Calculated properties

Calculations on LuPb<sub>3</sub> [I4/mmm, No. 139] with DFT-r2SCAN yield a mean atomic volume of 28.3 A^3/atom.
With r2SCAN+rVV10, we obtain for CsMgAs [P4/nmm, No. 129] a mean atomic volume of 30.2 A^3/atom.
Calculations on AgScP<sub>2</sub>Se<sub>6</sub> [P-31c, No. 163] with r2SCAN+D4 yield a mean atomic volume of 24.5 A^3/atom.
Calculations on Hg<sub>2</sub>WO<sub>4</sub> (mercury(I) tungstate) [C2/c, No. 15] with r2SCAN+U yield a mean atomic volume of 16.4 A^3/atom.
Calculations on K<sub>2</sub>Al<sub>2</sub>O<sub>3</sub>F<sub>2</sub> [C2/m, No. 12] with DFT-r2SCAN yield a mean atomic volume of 15.5 A^3/atom.
With r2SCAN+D4, we obtain for TaSiTeI<sub>7</sub> [C2/m, No. 12] a mean atomic volume of 39.8 A^3/atom.
Calculations on TcO(SO<sub>4</sub>) [C2/c, No. 15] with DFT-r2SCAN yield a mean atomic volume of 12.5 A^3/atom.
With DFT-r2SCAN, we obtain for Cu<sub>7</sub>O<sub>4</sub> [R-3m, No. 166] a mean atomic volume of 13.4 A^3/atom.
Calculations on AgMnO2 [C2/m] with r2SCAN+U+rVV10 yield a mean atomic volume of 12.4 A^3/atom.
Calculations on RbGd<sub>2</sub>MnO<sub>5</sub> [P4/mbm, No. 127] with DFT-PBE yield a mean atomic volume of 14.2 A^3/atom.
With r2SCAN+rVV10, we obtain for Rb<sub>2</sub>PoCl<sub>6</sub> [P4<sub>2</sub>/m, No. 84] a mean atomic volume of 35.8 A^3/atom.
With DFT-r2SCAN, we obtain for Hf<sub>2</sub>Ta<sub>6</sub>N<sub>7</sub> [Fm-3m, No. 225] a mean atomic volume of 11.5 A^3/atom.
Calculations on B<sub>2</sub>O<sub>3</sub> (diboron trioxide) [P3<sub>1</sub>21, No. 152] with r2SCAN+rVV10 yield a mean atomic volume of 18.6 A^3/atom. Measurements on B2O3 (P31) find a volume of 9.05 Å³/atom (diffraction).
With DFT-HSE06, we obtain for Pb2HfTiO6 [Cm] a mean atomic volume of 13.6 A^3/atom.
Calculations on Gd<sub>3</sub>SnC [Pm-3m, No. 221] with DFT-r2SCAN yield a mean atomic volume of 24.2 A^3/atom.
Calculations on HfTaGaC [R3m, No. 160] with DFT-r2SCAN yield a mean atomic volume of 15.1 A^3/atom.